| Compound | Space group | Case | Method | Remark | Result | measured |
|---|---|---|---|---|---|---|
| SeTeW | - | two-dimensional crystal, +2% in-plane biaxial strain | DFT (PBE) | - | strain energy 9.033 meV per atom; average in-plane stress (tensile positive) 2.232 N/m | - |
| MgZnO2 | Cmmm | started as Cmmm (form 1) | DFT-LDA | - | static dielectric constant ε$_0$ 6.8 | - |
| B1 lead(II) selenide | - | biaxial ε$_∥$ = +0.8%, (001) plane | GFN1-xTB (tight binding) | - | V/N 26.4 A^3/atom | unstrained PbSe (Fm-3m): volume = 28.71 Å³/atom (diffraction) |
| BaHf$_2$O$_6$Sr | #44 | - | DFT (PBE) | doubtful | effective mass of electrons 0.56 mₑ | - |
| Hg2BrI | I4mm | on the lattice of Hg2ClI | HSE06@PBE | - | calculated direct band gap 3.051 eV | - |
| monoclinic AlGaO$_3$ | - | - | DFT (PBE) | - | calculated direct band gap 3.042 eV | AlGaO3 (alloy, R-3c): band gap = 6.45 eV (film, XPS energy-loss onset) |
| strontium aluminum niobate (Sr$_2$AlNbO$_6$) | #123 | ε_[100] = +0.75%, uniaxial | HSE06@PBE | - | calculated direct band gap 3.055 eV | - |
| Nb3Mo3C4 | P4mm | at 5 GPa | PET-OMAD-S (machine-learned potential) | - | V/N 11.8 A^3/atom | - |
| defect chalcopyrite cadmium aluminum sulfide | - | biaxial ε$_∥$ = +2%, (110) plane | DFT (PBEsol) | - | strain energy 4.276 meV per atom; average of the two in-plane principal stresses (tension taken as positive) 1.632 GPa | - |
| Cd$_5$Pt$_5$Sr$_2$ | #187 | - | SCAN | doubtful: it includes the strain energy of another functional's geometry | E$_{form}$ -0.53 eV per atom | - |
| BiMg$_3$ | #221 | in the Mg$_3$Sb lattice | r2SCAN meta-GGA | - | calculated energy gap 0.00 eV | - |
| AlGa$_3$P$_4$ | #215 | biaxial ε$_∥$ = +1.2%, (001) plane | DFT (PBEsol) | - | static dielectric constant ε$_0$ 12.3 | - |
| Hg$_4$S$_5$Se$_3$Zn$_4$ | #8 | - | MACE-MPA-0 (machine-learned potential) | - | modulus of rigidity (Hill average) 19.34 GPa; E$_{Hill}$ 51.71 GPa; Poisson's ratio ν$_H$ in the Hill approximation 0.337; aggregate compressional wave velocity V$_P$ 3.582 km/s; transverse elastic wave velocity in the polycrystal 1.778 km/s; Debye temperature derived from elastic moduli 203.8 K | - |
| As$_2$NbTa | #44 | biaxial ε$_∥$ = -1%, (001) plane | optB88-vdW | - | V/N 17.8 A^3/atom | - |
| potassium hexachloroniobate(V) (KNbCl$_6$) | #216 | - | PBE+D3(BJ) | doubtful | direction-averaged hole mass m$_h$ (harmonic mean) 1.602 mₑ | - |
| B$_4$N$_3$P | #215 | - | GFN1-xTB (tight binding) | - | lowest Γ-point phonon frequency excluding acoustic modes (imaginary reported as negative) 456.8 1/cm | - |
| CaMoO$_6$Sr$_2$ | #225 | 3 GPa | GW (G₀W₀@PBE) | - | calculated direct band gap 3.565 eV | CaMoO6Sr2 (P21/c) at ambient pressure: band gap = 2.7 eV (powder, diffuse reflectance) |
| C$_3$Pb$_4$Si | #156 | 4 GPa | rev-vdW-DF2 | - | volume change -7.036 % | - |
| MnCl3 | R3 | - | r2SCAN+rVV10 | doubtful: the gap is so narrow that the bands may be inverted | effective mass of electrons 3.55 mₑ | - |
| AgZr$_2$ | #65 | - | AM05 | - | DOS near E$_F$ (about ±0.2 eV) 1.512 states/eV per atom | - |
| NaO$_{10}$V$_4$ | #12 | - | PBE+U | - | maximum local spin moment 0.490 μ_B | - |
| BiCl$_9$Cs$_3$Sb | #156 | - | DFT (PBEsol) | - | V/N 33.2 A^3/atom | - |
| lithium zirconium nitride (Li$_2$ZrN$_2$) | #164 | - | MACE-MPA-0 (machine-learned potential) | - | B$_0$ 145 GPa | - |
| cobalt dichloride (CoCl$_2$) | - | two-dimensional crystal, +1.2% in-plane biaxial strain | LDA (VWN)+U | - | net magnetic moment μ 1.00 μB/atom | - |
| Co2SSe | C222 | on the lattice of Fe2SSe | DFT (PBE) | - | mean NN distance 2.270 Å; Co-site bond length averaged over the 4 nearest neighbours 2.310 Å | - |
| MoS$_2$Te$_2$W | #187 | ε_[0001] = +0.5%, uniaxial | PBE+D3(BJ) | - | V/N 20.5 A^3/atom | - |
| TiTaSi4 | Amm2 | -0.75% biaxial strain in the (001) plane | DFT (PBEsol) | - | distance from Si to its farthest first-shell neighbor 2.774 Å; strain perpendicular to the (001) plane 0.713 % | - |
| CMnNa$_3$O$_7$P | #11 | ε_[001] = +2%, uniaxial | DFT (PBEsol) | - | effective mass of electrons 0.53 mₑ | - |
| PdNiAu2Sn4 | P-3m1 | - | MACE-MPA-0 (machine-learned potential) | - | lowest Γ-point phonon frequency excluding acoustic modes (imaginary reported as negative) 50.49 1/cm | - |
| AlAsGaSb | #6 | - | LAK | doubtful: it includes the strain energy of another functional's geometry | E$_{form}$ -0.34 eV per atom | - |
| Ga$_2$NP | #156 | - | PET-OMat-S (machine-learned potential) | - | lowest Γ-point phonon frequency excluding acoustic modes (imaginary reported as negative) 90.87 1/cm | - |
| Pt$_2$SSe$_3$ | #10 | - | rev-vdW-DF2 | - | calculated energy gap 0.00 eV | - |